First-principles data

Calculations on orthorhombic LiH2OCl (Pmma, orthorhombic) with DFT (LDA) yield a volume of 10.1 Å³ per atom. Experiment gives LiH2OCl (Cmcm) a volume of 11.10 Å³/atom (diffraction).
With DFT (LDA), we obtain for monoclinic CaC2N2S2 (C2/c, monoclinic) (remark: doubtful) a mean electron effective mass of 1.35 electron masses.